Simulation summary

formula & space group & system & method & remark & result & experiment \\
\hline
ZrSi$_{3}$Ge$_{4}$ & P3m1 & - & DFT-PBE & - & V/N 24 Å³ per atom & - \\
anatase TiO2 & I41/amd & -2.4% uniaxial strain along [001] & PET-MAD-S 1.6 (machine-learned potential) & without LO-TO splitting & highest Γ-point phonon frequency 588 cm^-1 & unstrained TiO2 (anatase, I41/amd): highest zone-centre phonon = 639 cm⁻¹ (powder, Raman) \\
Cd$_{2}$ZnSeTe$_{2}$ & P3m1 & (0001) biaxial strain, ε = +0.75% & PET-OMAD-S (machine-learned potential) & without LO-TO splitting & highest Γ-point phonon frequency 188 cm^-1 & - \\
HfTiO4 & R-3m & on the lattice of HfZrO4 & DFT-PBE & - & average nearest-neighbor distance 2.181 Å; mean Ti-site bond distance (CN = 8) 2.183 Å & - \\
ordered AlSe$_{0.75}$S$_{0.25}$ & P3m1 & - & r²SCAN+D3(BJ)-ATM & - & lowest optical-branch frequency at the BZ center (negative for an imaginary mode) 20.77 cm^-1; one-third of the trace of the high-frequency dielectric tensor 5.717 & - \\
MgHg3O4 & P3m1 & - & DFT-PBEsol & - & density 9.095 g/cm^3; average nearest-neighbor distance 2.099 Å; a-axis lattice constant 3.453 Å; cell length c 12.20 Å; mean Hg-site bond distance (CN = 4) 2.240 Å & - \\
V3CrO8 & C2/m & -1.5% biaxial strain in the (100) plane & DFT-PBE & - & longest O–neighbour distance in the first coordination sphere 1.958 Å; perpendicular strain ε$_{⊥}$ along the (100) normal 1.793 % & - \\
B1 barium monotelluride & - & - & DFT-PBEsol & - & melting point 1965 K & melting point = 1510 °C \\
Pb$_{2}$ZrTiO$_{6}$ (lead zirconate titanate 50/50) & Pmm2 & - & DFT-PBE & - & V/N 14 Å³ per atom & - \\
ordered MoS$_{1.5}$Se$_{0.5}$ & P3m1 & - & WC & - & m$_{e}$* 0.56 m_e & - \\
Cd2SSe & P3m1 & - & DFT-PBEsol & - & V/N 26 Å³ per atom & - \\
B2 cobalt monoaluminide & - & uniaxially strained by +1% along [111] & EAM (force field) & - & E(ε) − E(0) 1.013 meV atom⁻¹; stress along the uniaxial loading direction (positive for tension) 2.925 GPa & - \\
CuZr & Pm-3m & - & LDA (VWN) & - & net magnetization 0.0 Bohr magnetons per atom & - \\
Ni$_{2}$NCl & P$\bar{4}$m2 & - & DFT-PBEsol & - & elastic tensor component C$_{13}$ 99.48 GPa; elastic tensor component C$_{33}$ 257.7 GPa; elastic tensor component C$_{44}$ 12.64 GPa; ν$_{H}$ 0.386; v$_{L}$ (polycrystal) 5.093 km s⁻¹; polycrystalline transverse sound velocity 2.197 km s⁻¹ & - \\
ZrBr & R-3m & +1.6% biaxial strain in the (0001) plane & PBE+D3(BJ) & - & perpendicular strain ε$_{⊥}$ along the (0001) normal -0.732 % & - \\
InGaSb2 & P3m1 & at 4.5 GPa & DFT-PBEsol & - & V/N 29 Å³ per atom & - \\